- ordered SrZr₀.₅Ti₀.₅O₃ in #225: SCAN theoretical minimum direct band gap 2.890 eV
- PbSrHf2O6 in I-42m: MACE-MPA-0 (machine-learned potential) volume per atom 14.1 Å³ per atom
- Cu₅CoSbO₆ in #9: PBE+U ΔEf -1.07 eV per atom
- SiO₂ in #179, uniaxial strain ε = +1.5% along [0001]: BKS (force field) volume per atom 18.2 Å³ per atom [lab value: unstrained SiO2 (P3221): volume 12.55 Å³/atom (diffraction)]
- rock-salt HfN: r²SCAN stiffness matrix element C44 127.8 GPa, Hill-averaged Poisson ratio 0.258, polycrystalline longitudinal sound velocity 6.096 km/s, isotropic aggregate VS 3.482 km/s, θD^el 510.6 K [lab value: C44 150 GPa (rock salt), Poisson's ratio 0.25 (cubic), Debye temperature 291 K (NaCl type, 298 K, diffraction, X-ray Debye-Waller factors)]
- KAgO in #139: DFT-LDA hole conductivity effective mass (directional harmonic mean) 2.535 mₑ
- K₂AgInF₆ in #225: r²SCAN volume per atom 17.1 Å³ per atom
- ordered AlSe₀.₅S₀.₅ in #160: r2SCAN+rVV10 hole conductivity effective mass (directional harmonic mean) 0.583 mₑ